Task: estimate the PBEsol result for Pb3Si7 (space group I-4m2) (keeping the Sn3Si7 lattice).
Answer: electronic DOS in a window of about ±0.2 eV centered on the Fermi energy 0.217 states/eV per atom

Q: What does PBE give for Sc3PbC (space group Pm-3m)?
A: The electronic DOS in a window of about ±0.2 eV centered on the Fermi energy is 0.526 states/eV per atom.

Q: What does PBE give for PdIn (space group R-3m)?
A: The computed energy gap is 0.0 eV.
When PdIn (B2, Pm-3m) is measured, the band gap is 0 eV (a metal, no gap).

Task: estimate the r²SCAN result for SnSiGeO6 (space group P1) ((001)-plane biaxial strain: -3%) (remark: doubtful).
Answer: hole effective mass (harmonic mean over directions) 4.764 m_e

Task: estimate the LDA result for PbZrO3 (space group P4mm) (-2.25% biaxial strain in the (001) plane).
Answer: computed energy gap 2.1 eV

Q: What does LAK give for LiCuPbN2 (space group P-4m2) (remark: doubtful)?
A: The electronic DOS in a window of about ±0.2 eV centered on the Fermi energy is 0.113 states/eV per atom.

Q: What does PBEsol give for PtCoNi2Ge2Si2 (space group Pm)?
A: The E_f is -0.5 eV atom⁻¹.

Q: What does PBE give for Ca2TiNbO6 (space group P4/mmm) (keeping the Sr2TiNbO6 lattice)?
A: The electronic DOS in a window of about ±0.2 eV centered on the Fermi energy is 0.228 states/eV per atom.

Q: What does PBE+U give for Ba5Cr5O14 (space group C2/m)?
A: The a is 10.08 Å, the cell length b is 5.800 Å, the unit-cell parameter c is 12.07 Å and the β (conventional cell) is 90.20 degrees.

Task: estimate the AM05 result for Sc3SnC (space group Pm-3m).
Answer: electronic DOS in a window of about ±0.2 eV centered on the Fermi energy 0.484 states/eV per atom

Task: estimate the PBEsol result for HgZnSe2 (space group P3m1).
Answer: VRH shear modulus G 18.65 GPa, aggregate Young's modulus Y (VRH) 50.35 GPa, elastic tensor component C11 77.36 GPa, elastic tensor component C12 44.20 GPa, elastic tensor component C13 39.50 GPa and elastic tensor component C33 105.6 GPa

Q: What does PBE+D3(BJ) give for 1T-SnSe2 (-1.5% uniaxial deformation along [1-100])?
A: The V/N is 25 A^3/atom.
When unstrained SnSe2 (P-3m1) is measured, the volume is 25.73 Å³/atom (diffraction).

Q: What does SevenNet-0+D3(BJ) (machine-learned potential) give for HfGe2SiO8 (space group C2/m)?
A: The incompressibility is 219 GPa.

Q: What does SevenNet-0 (machine-learned potential) give for NbSi6C7 (space group R3m)?
A: The elastic tensor component C44 is 82.84 GPa.

Q: What does GW (G₀W₀@LDA) give for wurtzite AlSb (space group P63mc)?
A: The computed energy gap is 1.3 eV.
Experiment gives AlSb (phase not stated) a band gap of 1.6 eV (indirect, conduction minimum at X).

Q: What does rev-vdW-DF2 give for ordered Sn0.25Ge0.75S (space group Pm)?
A: The calculated density is 4.415 g/cm3, the average nearest-neighbor distance is 2.482 Å, the a is 4.307 Å, the cell length b is 3.767 Å, the unit-cell parameter c is 10.78 Å and the β (conventional cell) is 90.18 degrees.